Simulation summary

At the PBEsol level, the (100) surface of In5As4Sb [I-4m2] (6.6 Å film) shows a mean distance to the nearest neighbour of 2.658 Å, a distance between the film's outermost nuclei of 5.177 Å and a shortest distance between two atoms of 2.631 Å. At the PBE level, the (001) surface of ZnS2 [Pa-3] (6.0 Å film) shows an electron affinity of 3.7 eV. According to MACE-MPA-0 (machine-learned potential), YSc6N7 [R-3m] has a formation energy of -1.9 eV per atom. According to PET-OMat-S (machine-learned potential), the (100) surface of InGaAl2N4 [I-4] (11.4 Å film) has a surface energy of 2.4 J/m². At the PBE level, the PbCdSe₂(100) surface [Pmn2₁, No. 31] (4.0 Å thick) shows a calculated smallest direct gap of 1.032 eV. At the r²SCAN level, a substitutional phosphorus impurity at the silicon site (P_Si) (site 2 of 3) in GeSi₅C₅Sn [R3, No. 146] (1-in-10 replacement) shows a substitution energy of 1.3 eV. According to PBEsol, a neutral vacancy on the lutetium sublattice (V_Lu) (next to 3 Ni) in Lu₄NiCd [F4̄3m, No. 216] (24-atom supercell) has a mean outward shift of the defect site's first shell of neighbours of -0.090 Å and a largest shift of a host atom of 0.158 Å. According to MS2, neutral gallium on the aluminum site (Ga_Al) in ordered In₀.₅Ga₀.₂₅Al₀.₂₅N [Pm, No. 6] (32-atom supercell) has a calculated widest gap near the Fermi level of 0.507 eV and a calculated gap between filled and empty levels of 0.507 eV. At the PBE level, a substitutional bismuth impurity at the tin site (Bi_Sn) in ordered Sn₀.₁₂₅Ge₀.₈₇₅ [R3m, No. 160] (1-in-4 replacement) (remark: doubtful: it includes the strain energy of another functional's geometry) shows a substitution energy of 0.7 eV. At the HSE06 level, a substitutional antimony impurity at the tellurium site (Sb_Te) (site 3 of 3) in ordered Mg₀.₅Zn₀.₅Se₀.₂₅Te₀.₇₅ [Pm, No. 6] (at +2% equibiaxial strain parallel to the (001) plane ({0001} in the hexagonal setting), 1 of every 12 replaced) shows a calculated gap between filled and empty levels of 0.000 eV. According to PBEsol, χ-phase Re₂₄Ti₅ has a lattice constant a of 9.554 Å. Experiment gives Re24Ti5 (I-43m) a = 9.587 Å (A12). According to PBEsol, the (010) surface of ScAlN2 [Cm] (5.1 Å film) has an ionization energy of 4.2 eV. According to vdW-DF-C09, a neutral O vacancy (next to 3 Sn and 1 Zn) in MgSn3Zn2O6 [Pm] (24-atom cell, from the pure elements) (remark: doubtful: it includes the strain energy of another functional's geometry) has a formation energy of 3.5 eV. According to PBE+D3(BJ), the AgCuAl₂(010) surface [Cm, No. 8] (4.4 Å thick) has a work function of 4.2 eV. According to PBE, the beta-FeB(001) surface (4.0 Å thick) has a surface energy of 2.6 J/m². At the PBE level, NiZnInSb [P3m1, No. 156] (remark: without LO-TO splitting) shows a highest zone-center phonon of 212 cm⁻¹. At the BLYP level, the Mo(111) surface [Im3̄m, No. 229] (8.1 Å thick) shows a work function of 3.3 eV. As measured, it has a work function of 4.36 eV (bcc, single crystal, (111) face). At the PBE level, the Nd₂SbO₂(101) surface [I4/mmm, No. 139] (3.8 Å thick) (remark: doubtful) shows a density of states within about 0.2 eV of the Fermi level of 0.776 states/eV per atom and a spin polarisation near the Fermi level of 63.32 %. According to MACE-MPA-0 (machine-learned potential), ordered In₀.₂Ga₀.₈As [R3m, No. 160] has a formation energy of -0.3 eV per atom. According to PBE, the hexagonal GdCl₃(0001) surface (8.1 Å thick) has a surface energy of 0.3 J/m². According to r²SCAN, a neutral vacancy on the palladium sublattice (V_Pd) (site 2 of 2) in PtPd₃Ni₂Si₃ [Amm2, No. 38] (36-atom host supercell, chemical potentials taken from the elemental phases) (remark: doubtful: it includes the strain energy of another functional's geometry) has a formation energy of 1.6 eV. At the PBE level, a substitutional bismuth impurity at the silicon site (Bi_Si) (site 3 of 5) in SiC [P3m1, No. 156] (1-in-20 replacement) shows a substitution energy of 6.2 eV. At the HSE06 level, a neutral O interstitial in WO3 [Pm-3m] (32-atom cell) shows a calculated gap between filled and empty levels of 1.042 eV, a net spin moment of the cell of 2.002 μB and a largest spin moment on one atom of 1.517 μB. According to PBEsol+D3, an ultrathin sheet of CdCl₂ has an electron affinity of 4.0 eV. According to PBEsol, LuBa₂Cu₃O₆ [P4/mmm, No. 123] has a volume of 14 Å³ per atom. When it is measured, the volume is 14.55 Å³/atom (diffraction). According to PBEsol, the (010) surface of NiAl3 [C2/m] (5.6 Å film) has a density of states within about 0.2 eV of the Fermi level of 0.586 states/eV per atom. At the PBE level, a neutral vacancy on the antimony sublattice (V_Sb) (site 3 of 5) in ordered In₀.₄Al₀.₆Sb [Cm, No. 8] (30-atom host supercell, chemical potentials taken from the elemental phases) (remark: doubtful) shows a formation energy of 3.0 eV. According to PBE, ZnO [F-43m] has a formation energy of -1.4 eV per atom. In experiments on ZnO (P63mc), the formation enthalpy is -348.28 kJ/mol (298.15 K). At the PBE+D3(BJ) level, Sb₂STe₂ [R3m, No. 160] shows a bulk modulus of 42 GPa. According to PET-OMat-S (machine-learned potential), ordered In₀.₁₂₅Ga₀.₆₂₅Al₀.₂₅As [Pm, No. 6] has a volume of 24 Å³ per atom. At the vdW-DF2 level, the (100) surface of WGeSi [Cmmm] (4.7 Å film) (remark: doubtful: it includes the strain energy of another functional's geometry) shows a surface energy of 1.1 J/m². At the HSE06 level, ordered Cd₀.₆Hg₀.₄S [R3m, No. 160] shows a calculated widest gap near the Fermi level of 1.235 eV and a calculated gap between filled and empty levels of 1.235 eV.